| crystal | system | observed | functional | volume [Å³ per atom] |
|---|---|---|---|---|
| rutile iridium dioxide | uniaxial strain ε = -1.5% along [001] | unstrained IrO2 (P42/mnm): volume = 10.68 Å³/atom (diffraction) | PBEsol | 10.4 |